1. Ti2(CN2)N2 (space group I4/mmm): r2SCAN cell volume per atom 15.2 Å3/atom
2. BaScSiO4F (space group #15): r2SCAN cell volume per atom 14.1 Å3/atom
3. Y2Ir2Se (space group #139): r2SCAN cell volume per atom 21.6 Å3/atom
4. SbAsI6 (space group #146): r2SCAN+rVV10 cell volume per atom 39.2 Å3/atom
5. MgPd2Al (space group #225): r2SCAN cell volume per atom 14.8 Å3/atom
6. NaMnAs (space group #129): r2SCAN cell volume per atom 20.5 Å3/atom; vs lab value: volume 20.87 Å³/atom (diffraction)
7. Sr15LaAcHf15O48 (space group #1): r2SCAN0 cell volume per atom 13.8 Å3/atom
8. rhodium monogermanide (space group #62): r2SCAN cell volume per atom 15.1 Å3/atom; vs lab value: volume 15.01 Å³/atom (diffraction)